Simulation summary

IrLaSbO6 in P312, #149, neutral oxygen self-interstitial (O_i), 27-atom host supercell by HSE06 → density of states N(E) averaged over approximately EF ± 0.4 eV 0.001 states/eV per atom, total magnetization of the cell 3 Bohr magnetons, largest single-site spin moment (m_max) 0.566 Bohr magnetons
Pd2Si in P31m, #157, magnesium replacing palladium (Mg_Pd) (4-fold site), 1 out of 18 by r²SCAN → a-axis length 6.586 angstrom, lattice parameter c 3.427 angstrom, doped-site bond distance d_avg, averaged over the 4 nearest neighbours 2.645 angstrom, relative variation of the volume per atom 1.004 %
AlGaTeSe in P3m1, #156 by TASK → calculated largest eigenvalue gap in the neighborhood of the Fermi level 1.525 eV, calculated gap between the highest occupied and lowest unoccupied levels 1.525 eV
Pt2Ni3Cu in P4/mmm by MACE-MPA-0 (machine-learned potential) → bulk modulus K 200 GPa
Al4Ta2Zr in I4/mmm, #139, neutral tantalum vacancy (V_Ta), 28-atom host supercell by OFR2 → density of states N(E) averaged over approximately EF ± 0.4 eV 0.507 states/eV per atom
Cu2SiTe3 in Cc, #9, (010)-oriented surface, 12.5 Å thick by HSE06 → calculated min. direct gap 0.881 eV
Zn2Sn3MgO6 in Pmm2, #25, neutral tin vacancy (V_Sn) (site 1 of 2), pure-element reservoirs, 24-atom supercell by PET-MAD-S 1.6+D3(BJ) (machine-learned potential) → formation energy E_f 2.4 eV
Zr5Ti3N8 in Cmm2, Mo substituting for Zr (site 1 of 4), 1 in 10 by PBEsol → substitution energy E_sub 2.8 eV
Sc6GeS5 in C2/m, #12, phosphorus replacing sulfur (P_S) (site 3 of 3), 1 out of 20 by r²SCAN → a-axis length 6.463 angstrom, lattice constant b 11.18 angstrom, lattice parameter c 6.455 angstrom, doped-site bond distance d_avg, averaged over the 6 nearest neighbours 2.598 angstrom, relative variation of the volume per atom 0.294 %
ordered Mg0.4Zn0.6S in Imm2, #44, (100)-oriented surface, 5.8 Å thick by LDA+U (remark: doubtful: it includes the strain energy of another functional's geometry) → surface energy 0.7 J/m²
antifluorite Li2S in Fm-3m, (110) surface, 4.0 Å film by PBEsol → ionisation energy 5.2 eV
Pd2CuSn in P4/mmm, neutral Sn vacancy, 32-atom cell by HSE06 (remark: doubtful: the average over energy may be far from the value at the Fermi level itself, and can even change the other way) → density of states N(E) averaged over approximately EF ± 0.4 eV 0.258 states/eV per atom
BiScTe3 in R3m, #160 by HSE06+D3 → calculated min. direct gap 1.447 eV
Sr2Pd2Au2As2BiSb in Imma, #74 by rVV10 (remark: doubtful: it includes the strain energy of another functional's geometry) → E_form -0.5 eV per atom
Mo5W2 in I4/mmm, #139, neutral molybdenum vacancy (V_Mo) (next to 4 Mo and 4 W), 35-atom host supercell by HSE06 → density of states N(E) averaged over approximately EF ± 0.4 eV 0.442 states/eV per atom
GaSiO3 in P-31m, #162, (10-11)-oriented surface, 10.1 Å thick by vdW-DF2 → ionisation energy 7.1 eV
Co4PtNi in Pmm2, (110) surface, 8.2 Å film by HSE06 → work function Φ 4.6 eV
Al5Ni2La in Immm, #71, (010)-oriented surface, 10.5 Å thick by MACE-MPA-0 (machine-learned potential) → surface energy 1.5 J/m²
MoSr2O5 in C2/m, #12, chromium replacing molybdenum (Cr_Mo), 1 out of 4 by r²SCAN → calculated largest eigenvalue gap in the neighborhood of the Fermi level 1.580 eV, calculated gap between the highest occupied and lowest unoccupied levels 1.580 eV
AgAu2Nb, (110)-oriented film, film thickness ~8 Å by r²SCAN → density of states N(E) averaged over approximately EF ± 0.2 eV 0.805 states/eV per atom
Tl2Cu2HfSe4 in C2/m by HISS+SOC → calculated VBM–CBM gap 1.1 eV
V4GaGe in P4/mmm, (110) surface, 8.9 Å film by r²SCAN → density of states N(E) averaged over approximately EF ± 0.2 eV 0.578 states/eV per atom, DOS spin polarization near EF -2.94 %, largest single-site spin moment (m_max) 1.506 Bohr magnetons
NiAs-type NbS in P63/mmc, #194 by r2SCAN+D3(BJ)-ATM → atomic volume 15 Å³ per atom [observed: volume = 15.42 Å³/atom (diffraction)]
Nb2Ti2CN3 in P4mm, #99, (110)-oriented surface, 10.8 Å thick by HSE06 → calculated VBM–CBM gap 0.0 eV
RuBaP in P4/nmm, #129, (101)-oriented surface, 7.4 Å thick by optB88-vdW → density of states N(E) averaged over approximately EF ± 0.2 eV 0.646 states/eV per atom
NiRu3Zr2Si2Ge in Amm2, #38 by PET-OMat-S (machine-learned potential) → Hill shear modulus 76.71 GPa, isotropic Young's modulus in the Voigt–Reuss–Hill (VRH) scheme 202.2 GPa, ω_max(Γ) of the simulation cell 410.4 cm⁻¹, polycrystalline Poisson's ratio ν (Hill average) 0.318, longitudinal sound velocity vl (polycrystalline) 5.950 km/s, shear sound speed (polycrystalline) 3.075 km/s
RhLa2 in R-3m, #166 by r²SCAN → calculated VBM–CBM gap 0.0 eV
alpha-ZrNCl in Pmmn, #59, 2D form, 2-layer stack by r2SCAN+rVV10 → cleavage energy 0.2 J/m²
Hg2Cu4SiGeS4Se4 in P1, #1 by MACE-MPA-0 (machine-learned potential) → bulk modulus K 60 GPa
CuTa2O6 in Imm2, (100) surface, 5.7 Å film by r²SCAN → total magnetic moment per atom 0.1 μB/atom
Sc3AsSe2 in C2/m, #12, (010)-oriented surface, 17.2 Å thick by vdW-DF2 → density of states N(E) averaged over approximately EF ± 0.2 eV 0.640 states/eV per atom
Au8SiGeO8 in P-4, #81 by r²SCAN → atomic volume 15 Å³ per atom